First-principles data

Hf2 Se1 Si2 Zr1 [#59]; r²SCAN; magnetic moment per atom: 0.0 μB per atom
Fe1 Ge1 K2 O9 Si2 [#2]; r2SCAN+U; formation energy per atom: -2.3 eV/atom
As1 B6 P5 [#21]; r²SCAN; magnetic moment per atom: 0.0 μB per atom
Ca1 Mg1 Se2 [#227]; r2SCAN+rVV10; magnetic moment per atom: 0.0 μB per atom
(0001)-oriented In5 N6 Nb4 Zr5 surface [#156]; r²SCAN (remark: on the second side of (0001), next to In); energy barrier for dissociating gaseous H$_{2}$O on the surface (r²SCAN): 0.66 eV; r2SCAN H$_{2}$O* dissociation barrier: 0.95 eV; TS energy for H$_{2}$O bond scission calculated with the r2SCAN meta-GGA: 0.66 eV; E$_{FS}$(H$_{2}$O dissociation, adjacent fragments, r²SCAN): -0.12 eV
Al1 Cs1 O4 Te1 [#36]; r²SCAN; bulk modulus K: 25 GPa
(001)-oriented Hf1 Lu2 O4 S5 Zn4 surface [#119]; r²SCAN; specific surface energy: 0.8 J/m^2
Ge1 Se3 Tb1 [#14]; r2SCAN+D4; formation energy per atom: -1.2 eV/atom
Hg1 Ir2 Se4 [#227]; HSE; computed E$_{g}$^dir: 1.40 eV; computed E$_{g}$ (with SOC): 1.17 eV
Li2MgNb4O8 [P2/m]; r²SCAN; cell volume per atom: 10 Å^3/atom
Cu1 Ga1 O8 W2 [#13]; HSE; computed E$_{g}$^dir: 2.04 eV; computed E$_{g}$ (with SOC): 1.99 eV; density ρ: 7.87 g/cm^3; E$_{compound}$ − E$_{competing}$ phases: 53 meV/atom
Hf2 K1 N3 [#164]; r²SCAN; density ρ: 8.75 g/cm^3; E$_{compound}$ − E$_{competing}$ phases: -135 meV/atom; atomization energy per atom: 6.27 eV/atom
(110)-oriented F10 Rb12 Si1 Te3 surface [#229]; r²SCAN; ionization potential (semilocal DFT): 2.42 eV; semi-local DFT electron affinity (EA): -0.48 eV
Mg1 Ni1 O2 [#83]; HSE; high-frequency relative permittivity: 3.98; frequency of the lowest-lying optic mode at the zone centre: 191 1/cm; ω$_{max}$(Γ) with LO–TO splitting: 658 1/cm
Cu1 In15 O40 S1 Si7 [#6]; r2SCANh; formation energy per atom: -2.1 eV/atom
Ca2Y2HfSi3O13 [P-1]; r2SCAN+rVV10; cell volume per atom: 12 Å^3/atom
Ge1 Li1 Nb1 O5 [#62]; r²SCAN; cell volume per atom: 12 Å^3/atom; vs lab value: volume 12.18 Å³/atom (diffraction)
barium thorium oxide (BaThO$_{3}$) [#62]; r2SCAN+U; G-modulus: 52 GPa; Young's modulus of elasticity: 136 GPa
N1 O1 Ti2 [#166]; r²SCAN; cell volume per atom: 10 Å^3/atom
Ag11 Ge6 Hg6 S24 Sb1 [#1]; r2SCANh; formation energy per atom: -0.3 eV/atom
Al1 Be3 N3 [#194]; r²SCAN; formation energy per atom: -1.3 eV/atom
rocksalt radium oxide; r²SCAN; bulk modulus K: 68 GPa
La2 Ni1 S2 Sr1 [#164]; r²SCAN; cell volume per atom: 26 Å^3/atom
Ca6 O9 Y2 [#162], ion: Cu, by: interstitial, directions: 1; r2SCAN (on a learned potential's structures, which DFT didn't relax again where its forces were small, with any size correction from that potential's own relaxations); interstitial Cu migration barrier along the lowest-energy path: 3.49 eV
Mg6 O78 Os1 Te35 [#1]; r²SCAN; computed bandgap: 1.0 eV
Ba1 Be13 [#226]; r²SCAN; density ρ: 2.82 g/cm^3; atomization energy per atom: 3.64 eV/atom; DOS at E$_{F}$: 0.11 per eV per atom
KCa$_{2}$Mo$_{2}$O$_{8}$(OH)·H$_{2}$O [#8]; r²SCAN; G-modulus: 21 GPa; Young's modulus of elasticity: 54 GPa
(102)-oriented Ni2 Si1 Zn1 surface [#123], spin-paired calculation; r²SCAN; specific surface energy: 1.4 J/m^2
B3 Lu2 Tl1 [#164]; r2SCAN+rVV10; density ρ: 11.22 g/cm^3; E$_{compound}$ − E$_{competing}$ phases: 68 meV/atom; atomization energy per atom: 5.67 eV/atom; DOS at E$_{F}$: 0.41 per eV per atom
Ca2 Cu1 Ga3 P4 [#160]; r²SCAN; formation energy per atom: -0.8 eV/atom
O12 Sc5 Tl3 [#146], temperature: 1600; PET-MAD, by classical dynamics at 300 K; linear thermal expansivity at 300 K by molecular dynamics using a universal machine-learned force field: 10.3 10⁻⁶/K
Ag4 O24 Sr15 [#3]; r²SCAN; formation energy per atom: -2.1 eV/atom